Computed values

When HfZr₂SiO₈ (space group I4̄) (pressure: 5 GPa) is calculated with PBE (remark: doubtful), the mean electron effective mass is 2.82 electron masses.

When SnGeSSe₃ (space group Pm) ((001)-plane biaxial strain: +0.8%) is calculated with PBE+D3(BJ), the lattice constant a is 6.408 Å, the lattice constant b is 3.714 Å, the lattice constant c is 11.67 Å, the density is 5.504 g/cm³, the mean distance to the nearest neighbour is 2.592 Å and the shortest distance from Ge to its first shell of neighbours is 2.482 Å.

We ran RPBE on Li₃LaBi₂ (space group P3̄m1) and found that its volume is 26 Å³ per atom. Experiment gives it a volume of 24.06 Å³/atom (200 K, diffraction).

When AgInAsCl (space group P3m1) ((0001)-plane biaxial strain: -2%) is calculated with PBEsol (remark: without LO-TO splitting), the highest zone-center phonon frequency is 243 cm⁻¹.

We ran SevenNet-0+D3(BJ) (machine-learned potential) on Mg2Cd2Zn3Te7 (space group R3m) and found that its bulk modulus is 43 GPa.

We ran MACE-MPA-0 (machine-learned potential) on HfZrPdP (space group P21/m) and found that its lowest optical phonon at the zone centre (negative if imaginary) is 76.53 cm⁻¹.

We ran GFN1-xTB (tight binding) on GaAl4As5 (space group R3m) and found that its volume is 22 Å³ per atom.

When WRh₃ (space group P6₃/mmc) is calculated with SevenNet-0 (machine-learned potential), the volume is 15 Å³ per atom. As measured, WRh3 (P63/mmc) has a volume of 14.00 Å³/atom (diffraction).